Calculated properties

According to r²SCAN, CrF3Na perovskite (space group #2) has a largest atom-resolved magnetic moment of 3.08 Bohr magnetons, a magnetization of 0.00 T and an energy by which FM order is favored over the best competing order of -1 meV per magnetic atom.

At the HSEsol level, GaO4Ta (space group #4) shows a theoretical smallest valence-to-conduction band separation at the same k-point of 4.71 eV, a theoretical SOC-corrected band gap of 4.64 eV, a theoretical density of 8.68 g/cc and a formation energy with respect to competing phases of 63 meV atom⁻¹. Experiment gives GaO4Ta (P2/c) a band gap of 4.61 eV (powder, diffuse reflectance).

At the GGA-PBE level, C15 GdPt2 shows a theoretical density of 15.77 g/cc, a formation energy with respect to competing phases of -44 meV atom⁻¹, a cohesion energy of 6.01 eV per atom and an electronic density of states at the Fermi level N(EF) of 0.49 per eV per atom.

At the r²SCAN level, Fe3Zn (space group #194) shows a theoretical density of 7.92 g/cc, a cohesion energy of 3.82 eV per atom and an electronic density of states at the Fermi level N(EF) of 0.663 per eV per atom.

At the PBE0 level, MgSiH2F8 (space group P-1) shows a PBE0 band gap of 11.05 eV.

At the GGA-PBE level, elpasolite BiCs2F6Na shows a theoretical density of 4.96 g/cc, a formation energy with respect to competing phases of -43 meV atom⁻¹ and a cohesion energy of 3.86 eV per atom.

According to HSE, MgTaO2N (space group P-1) has a formation energy of -2.27 eV per atom.

According to GGA-PBE, NdTe (space group #225) (remark: 4f moments left out) has a net spin moment of 0.00 Bohr magnetons per atom.

At the r2SCAN+rVV10 level, InMnSn2Te2 (space group #164) shows an atomic volume of 33.9 Å³/atom.

According to GGA-PBE, Eu2MgPd2 (space group Immm) has an atomic volume of 24.3 Å³/atom.

According to r²SCAN, Sr5PtHg2 (space group Fmmm) has a theoretical density of 6.17 g/cc and a cohesion energy of 2.51 eV per atom.

According to r²SCAN, MnPtTi (space group #129) has a theoretical density of 10.77 g/cc, a formation energy with respect to competing phases of 80 meV atom⁻¹, a cohesion energy of 5.16 eV per atom and an electronic density of states at the Fermi level N(EF) of 0.69 per eV per atom.

According to r²SCAN, Co4LaNaP4 (space group #123) (remark: the magnetic order is undecided) has a largest atom-resolved magnetic moment of 0.58 Bohr magnetons, a magnetization of 0.19 T, a magnitude of the spin polarisation P at the Fermi energy of 14 % and an energy by which FM order is favored over the best competing order of 0.0 meV per magnetic atom.

According to r²SCAN, BCsGeSi4 (space group #40) has a shear modulus of 58 GPa and a Young's modulus E of 138 GPa.

At the r²SCAN level, CsNpO4 (space group #55) (without spin polarization) shows a theoretical smallest valence-to-conduction band separation at the same k-point of 1.31 eV.

According to r²SCAN, Mn3Ni6Zn4Sb7 (space group R3) has an atomic volume of 17.7 Å³/atom.